First-principles data

BaN₂Ti (I4̄2d, no. 122) by r2SCAN+D3(BJ) -> volume 16.8 Å³ per atom
AsMgPSi (I2₁2₁2₁, no. 24) by PBEsol -> volume 21.9 Å³ per atom
BaLaSn2Ge2 (P-3m1) by PBEsol -> volume 28.6 Å³ per atom
Ti₅Zr (Cmmm, no. 65) by SevenNet-0 (machine-learned potential) (remark: doubtful: it relaxed to a cell whose proportions differ from the given one's by over 8%) -> volume 18.3 Å³ per atom
1T-tantalum diselenide by HSE06+D3(BJ) -> volume 20.2 Å³ per atom [measured: TaSe2 (P63/mmc): volume = 21.67 Å³/atom (diffraction)]
Ge₉Sn (Cm, no. 8) by HSE12s -> volume 24.0 Å³ per atom
CdHg₂Se₅Zn₂ (R3m, no. 160) by HISS+SOC -> volume 26.1 Å³ per atom
Ga₅ScZn (P4/mmm, no. 123) by PBEsol -> volume 17.4 Å³ per atom